Simulation summary

Calculations on Ag4Hg2Sn2Se3S5 (P1) with DFT (r2SCAN) yield an average volume per atom of 26.0 Å3/atom. With DFT (PBEsol), we obtain for CsIBrF (I4/mmm) an average volume per atom of 34.8 Å3/atom. Calculations on La3Cu4AlIn3 (R3m) with PET-OMat-S (machine-learned potential) yield an average volume per atom of 22.7 Å3/atom. With DFT (PBEsol), we obtain for SrB2C2 (P4/mbm) an average volume per atom of 11.7 Å3/atom. Calculations on CaZn2Si2 (I4/mmm) with DFT (r2SCAN) yield an average volume per atom of 17.9 Å3/atom. Calculations on V3Cr2Ru (P4/mmm) with r²SCAN+rVV10 yield an average volume per atom of 12.4 Å3/atom. With DFT (r2SCAN), we obtain for CoIn2 (I4/mcm) (remark: doubtful) an average volume per atom of 19.2 Å3/atom. As measured, CoIn2 (Fddd) has a volume of 18.46 Å³/atom (diffraction). With DFT (r2SCAN), we obtain for Mg4Au3Ga (P4/mmm) an average volume per atom of 17.7 Å3/atom. With MACE-MPA-0 (machine-learned potential), we obtain for CrTi2MoN4 (P3m1) an average volume per atom of 9.5 Å3/atom. With MACE-MPA-0 (machine-learned potential), we obtain for NbRh3Co3Al (Amm2) an average volume per atom of 13.4 Å3/atom. Calculations on Hf6Co4SiGe5 (Cm) with SevenNet-0 (machine-learned potential) yield an average volume per atom of 15.9 Å3/atom. Calculations on Ca3PtGa3Sn2 (P-62m) with DFT (r2SCAN) yield an average volume per atom of 22.5 Å3/atom. With DFT (r2SCAN), we obtain for ZrTaNi2Ge4 (P4mm) an average volume per atom of 15.4 Å3/atom. With r²SCAN+D3(BJ), we obtain for LaAlWO6 (P312) an average volume per atom of 12.7 Å3/atom. Calculations on Ti5Ru (P4/mmm) with DFT (PBEsol) yield an average volume per atom of 15.7 Å3/atom. With OFR2, we obtain for Ag3Sn2Sb2 (P-1) (remark: doubtful: the cells may differ in a second way, such as a distortion that only some of them made, so their differences needn't come from the stated change) an average volume per atom of 23.6 Å3/atom. Calculations on Sc3Ru2Ni (P4/mmm) with hybrid DFT (HSE06) yield an average volume per atom of 16.1 Å3/atom. With DFT (PBEsol), we obtain for ordered Al0.75In0.25O (Amm2) an average volume per atom of 14.0 Å3/atom. With DFT (r2SCAN), we obtain for TaCo3 (I4/mmm) an average volume per atom of 12.1 Å3/atom. Experiment gives TaCo3 (Pm-3m) a volume of 12.36 Å³/atom (diffraction). With PET-MAD-S 1.6 (machine-learned potential), we obtain for Y3Cu2AgAl3 (P-6) an average volume per atom of 19.9 Å3/atom. With PET-MAD-S 1.6 (machine-learned potential), we obtain for LaPdZn (Pnma) an average volume per atom of 21.5 Å3/atom. Calculations on Fe2Ir (C2/m) with DFT (PBEsol) (remark: doubtful: it relaxed to a cell whose proportions differ from the given one's by over 8%) yield an average volume per atom of 12.0 Å3/atom. With DFT (PBEsol), we obtain for BaSrIn4P4 (P2/m) an average volume per atom of 26.5 Å3/atom. With DFT (r2SCAN), we obtain for Mo3RuGe4 (R3) an average volume per atom of 15.1 Å3/atom.